Computed values

| Formula | Space group | Case | Theory | Remark | Result | experimental value |
|---|---|---|---|---|---|---|
| graphite (C) | P63/mmc | +1% biaxial strain in the (0001) plane | rVV10 | - | volume 9.1 Å³ per atom | unstrained C (P63/mmc): volume 8.82 Å³/atom (diffraction) |
| SbTmZr | I4/mmm | - | DFT (PBEsol) | - | calculated band gap 0.00 eV | - |
| MoGeSi | I4mm | +0.75% biaxial strain in the (001) plane | DFT (PBEsol) | - | volume 14.2 Å³ per atom | - |
| Al4GaP4Sb | Cm | (001) in-plane biaxial strain of -4.5% | GFN1-xTB (tight binding) | - | energy relative to the unstrained cell 32.60 meV/atom; mean in-plane stress, positive in tension -5.511 GPa | - |
| Hf2S7SeTi2 | Cm | - | r2SCAN meta-GGA | - | energy of formation -1.62 eV per atom | - |
| Co2GeHo | Pnma | - | DFT (PBE) | - | lattice constant a 7.121 Å; lattice constant b 6.441 Å; lattice constant c 5.447 Å | - |
| ordered Sc0.8Al0.2N | R-3m | - | MACE-MPA-0 (machine-learned potential) | without LO-TO splitting | top optical phonon 670 cm⁻¹ | - |
| Si5Sn7 | P3m1 | at 1.5 GPa | PBE+D2 | - | density of states within about 0.4 eV of the Fermi level 0.195 states/eV per atom | - |
| ordered Mg0.25Zn0.75O | Pmm2 | under uniaxial strain of -0.8% in the [100] direction | DFT (PBE) | - | longest distance from Zn to its first shell of neighbours 2.005 Å; mean transverse strain 0.277 % | - |
| H2INaO2 | Cmcm | with the lattice vectors of NaIO2F2 | DFT (PBEsol) | doubtful | hole mass (harmonic mean over directions) 1.288 m_e | - |
| GeHf2O8Sn | Immm | - | DFT (PBE) | doubtful: it includes the strain energy of another functional's geometry | energy of formation -2.48 eV per atom | - |
| wurtzite Si0.5Ge0.5 | P63mc | under uniaxial strain of -1% in the [1-100] direction | Tersoff (force field) | - | volume 21.2 Å³ per atom | - |
| cubic O3SrTi | - | at 4.5 GPa | DFT (PBEsol) | - | bulk modulus 206 GPa | O3SrTi (Pm-3m) at ambient pressure: bulk modulus 174.1 GPa (adiabatic) |
| Li16N8OTa2 | R-3 | - | PW91 | - | calculated smallest direct gap 3.527 eV | - |
| AgSe3 | Im-3m | - | DFT (PBE) | - | density 6.614 g/cm³; mean distance to the nearest neighbour 2.787 Å; lattice constant a 5.573 Å; mean distance from the Se site to its 6 nearest neighbours 2.787 Å | - |
| C2NTaZr2 | P3m1 | - | PW91 | - | density of states within about 0.2 eV of the Fermi level 0.302 states/eV per atom | - |
| Cu3PS2Se2 | C2 | [100]–[010] shear strain: +6.75% | DFT (PBEsol) | without LO-TO splitting | top optical phonon 441 cm⁻¹ | - |
| rhombohedral BiFeO3 | - | at 4 GPa | SCAN | - | net moment 0.00 μB per atom | BiFeO3 (perovskite): saturation moment per atom 0.01 μB (in a saturating field, 5 K, weak ferromagnetism of canted antiferromagnet, epitaxial film, SQUID magnetometry) |
| CTa | P63/mmc | initial structure: NiAs type | revPBE | - | bulk modulus 296 GPa | CTa (Fm-3m): bulk modulus 330 GPa |
| Mg2N4SiSn | C2 | - | SevenNet-l3i5 (machine-learned potential) | without LO-TO splitting | top optical phonon 780 cm⁻¹ | - |
| LaO6Y3 | Cm | under uniaxial strain of +0.8% in the [001] direction | DFT (PBEsol) | - | longest distance from La to its first shell of neighbours 2.779 Å; mean transverse strain -0.331 % | - |
| Mo3S8Sn | Pmm2 | - | SCAN | doubtful: it includes the strain energy of another functional's geometry | energy of formation -0.59 eV per atom | - |
| spinel CdY2Se4 | Fd-3m | +0.75% shear strain between [110] and [001] | HSE06@PBE | - | calculated smallest direct gap 1.476 eV | - |
| GeNiPtSi | P21/m | - | DFT (PBE) | - | density of states within about 0.2 eV of the Fermi level 0.372 states/eV per atom | - |
| AlAsGaSb | R3m | (10-10) in-plane biaxial strain of -2% | HSE06@PBE | - | calculated smallest direct gap 0.957 eV | - |
| N4Pb2Si | Pm | - | PW91 | doubtful: it includes the strain energy of another functional's geometry | energy of formation 0.59 eV per atom | - |
| TaNi2 | I4/mmm | - | PET-OMat-S (machine-learned potential) | - | energy of formation -0.33 eV per atom | - |
| LaO8ScTa2 | Cm | (001) in-plane biaxial strain of -1.5% | DFT (PBEsol) | - | volume 13.0 Å³ per atom | - |
| trigonal Se | P3221 | +2.4% biaxial strain in the (0001) plane, other dimensions held | PBE+D3(BJ) | - | mean electron mass 0.12 electron masses | - |
| ordered Cd0.5Hg0.5Te | R3m | - | PBE+D3(BJ) | - | volume 35.4 Å³ per atom | - |
| NbS5SeSn2 | P3m1 | - | PET-OMAD-S (machine-learned potential) | doubtful: it includes the strain energy of another functional's geometry | energy of formation -0.59 eV per atom | - |
| GeO8SnTi2 | Pmmm | under uniaxial strain of -0.8% in the [001] direction | MACE-MPA-0 (machine-learned potential) | - | volume 10.9 Å³ per atom | - |